Calculated properties

Formula & Space group & System & experiment & Functional & Remark & Result \\
\hline
Ti$_2$ZrHfO$_8$ & P2, No. 3 & +1.5% strain along the [010] axis, no transverse cell relaxation & - & PBEsol & - & electron effective mass 1.91 m₀ \\
Sc$_2$Ge$_2$S$_5$ & P$\bar{3}$m1, No. 164 & - & - & GW (G₀W₀@PBE) & - & calculated electronic band gap 1.3 eV \\
rock-salt TiN & - & - & bulk modulus = 282 GPa (powder, radial X-ray diffraction in a diamond-anvil cell at 54.7 degrees) & r2SCAN & - & compression modulus 296 GPa \\
MoWS$_2$Se$_2$ & P3m1, No. 156 & (0001) in-plane biaxial strain of -1.2% & - & rev-vdW-DF2 & - & cell volume per atom 19 A^3/atom \\
ordered AlAs$_{0.5}$Sb$_{0.5}$ & Pmn2$_1$, No. 31 & lattice parameters set to Ga$_2$AsSb values & - & PBE0 & - & calculated minimum direct energy gap 2.249 eV \\
Hf$_3$SiO$_8$ & Immm, No. 71 & (100) in-plane biaxial strain of -1.5% & - & HSE06@PBE & - & calculated electronic band gap 4.6 eV \\
Zn2SeTe & P3m1 & at 8 GPa & - & MACE-MPA-0 (machine-learned potential) & without LO-TO splitting & highest-frequency Γ mode without LO–TO splitting 245 cm^-1 \\
ordered Hf$_{0.75}$Zr$_{0.25}$O$_2$ & Pmm2, No. 25 & (100) in-plane biaxial strain of +2.25%, no out-of-plane cell relaxation & - & WC & - & directional harmonic mean hole mass ⟨1/m$_h$*⟩⁻¹ 1.226 m₀ \\